First-principles data

CuPt-ordered GaAs₀.₅Sb₀.₅ (112̄0) surface, 4.2 Å film by PBEsol => EA 3.8 eV
Mg4SiGe [P4/mmm], (101) surface, 7.2 Å film by LDA => EA 3.0 eV
Al₂Ga₂TeSeS₂, 2D form by PBEsol (remark: doubtful) => EA 4.1 eV
ordered CrCl₁.₅Br₁.₅ [R3], 2D form, 1 layer by rev-vdW-DF2 (remark: doubtful) => EA 4.8 eV
InGaAlAs₃ (112̄0) surface [P3m1], 10.4 Å film by PBE => EA 4.1 eV
ordered Sn₀.₇₅Ge₀.₂₅Se₂ [P3̄m1], 2D form, 2 layers by LDA => EA 5.9 eV
wurtzite zinc oxide (101̄0) surface, 8.4 Å film by PBEsol => EA 4.9 eV [expt.: electron affinity = 4.6 eV ((10-10) face)]
gallium telluride (GaTe), 2D form by PBE => EA 3.6 eV
PZT 50/50 (Pb₂ZrTiO₆) [Amm2], (010) face, 4.0 Å film by HSEsol => EA 3.3 eV
gamma-CsPbI3 [Pnma], (010) surface, 9.8 Å film by WC => EA 2.8 eV
rucklidgeite (PbBi₂Te₄), 2D form, 1 layer by r²SCAN => EA 4.3 eV
ordered W₀.₅Mo₀.₅O₃ [Pm], 2D form, 2 layers by PBE0@PBE (remark: doubtful) => EA 7.4 eV